Within AM05, As-site Sn in H2InAsO5 [P-1] (1 out of 4) (remark: doubtful) is found to have a theoretical widest gap near the Fermi level of 1.878 eV.
A neutral vacancy on the Lu sublattice in Lu2AlNbO7 [Cm] (33-site supercell) was studied in HSE, where its theoretical widest gap near the Fermi level equals 3.056 eV, its theoretical gap between filled and empty levels equals 2.146 eV and its largest spin moment on one atom equals 0.776 μB.
Within GGA-PBEsol, a neutral H interstitial in CaRuO4 [I41/amd] (48-atom cell) is found to have a theoretical widest gap near the Fermi level of 0.365 eV and a theoretical gap between filled and empty levels of 0.365 eV.
Within HSE, Ge-site Zn in α-germanium(II) selenide [Pnma] (1 out of 16) is found to have a theoretical widest gap near the Fermi level of 1.481 eV and a theoretical gap between filled and empty levels of 1.481 eV. Experiment gives undoped GeSe (Pnma) a band gap of 1.2 eV (optical).
rubidium tellurate (Rb2TeO4) [I4/mmm] was studied in r2SCAN+rVV10, where its theoretical widest gap near the Fermi level equals 1.896 eV and its theoretical gap between filled and empty levels equals 1.896 eV.
A neutral Sc vacancy (site 4 of 4) in Sc7AlN8 [Pmmm] (32-atom cell) was studied in HSE, where its theoretical widest gap near the Fermi level equals 1.347 eV and its theoretical gap between filled and empty levels equals 0.000 eV.
A neutral Sn antisite on the S site (next to 3 Pt) in Sn4PtS2Se8 [P3m1] (45-site supercell) was studied in SCAN0 (remark: doubtful), where its theoretical widest gap near the Fermi level equals 0.569 eV and its theoretical gap between filled and empty levels equals 0.569 eV.
Within BEEF-vdW, I-site Br (next to 3 Mg) in Mg2VI6 [P-1] (1 out of 24) is found to have a theoretical widest gap near the Fermi level of 1.390 eV and a theoretical gap between filled and empty levels of 1.390 eV.